First-principles data

1. rhombohedral MgCdSn$_2$O$_6$ (R3), -1% biaxial strain in the (0001) plane: PBEsol volume 12.0 Å³ per atom
2. CsCl-type LiAu: r2SCAN density of states within about 0.2 eV of the Fermi level 0.227 states/eV per atom, mean Fermi velocity 11.60 10⁵ m/s
3. GdFeO3-type SrRuO$_3$: r2SCAN volume 12.1 Å³ per atom; vs expt.: volume 12.08 Å³/atom (diffraction)
4. Sn4S2SeTe (Pm): HSE06@PBE calculated band gap 0.61 eV
5. orthorhombic TaNbBi$_2$ (Imm2): LDA (remark: without LO-TO splitting) highest zone-center phonon 220 cm⁻¹
6. cubic MgZnSc$_4$O$_8$ (F-43m): MS2 calculated band gap 4.01 eV
7. orthorhombic Ag$_3$CuCo$_2$Sn$_2$ (Amm2): r2SCAN spin polarisation near the Fermi level -29.72 %, largest spin moment on one atom 1.678 μB
8. NiO$_2$, freestanding sheet, +1.5% biaxial strain in its plane: PBEsol (remark: without LO-TO splitting) highest zone-center phonon 646 cm⁻¹
9. AgCl (P63/mmc): r2SCAN energy relative to the rocksalt structure 37.72 meV/atom
10. LaYTa2O8 (P2), +2.4% biaxial strain in the (001) plane: SevenNet-l3i5 (machine-learned potential) energy relative to the unstrained cell 8.636 meV/atom, mean in-plane stress, positive in tension 4.129 GPa
11. trigonal W$_2$Se$_3$Te (P3m1), +3% biaxial strain in the (0001) plane, other dimensions held: rev-vdW-DF2 energy relative to the unstrained cell 23.71 meV/atom, mean in-plane stress, positive in tension 5.557 GPa
12. tetragonal AlTaO$_4$ (I-4m2): LDA shear modulus (Hill average) 74.11 GPa, Young's modulus (Hill average) 198.0 GPa, elastic constant C11 418.2 GPa, elastic constant C12 125.2 GPa, elastic constant C13 137.5 GPa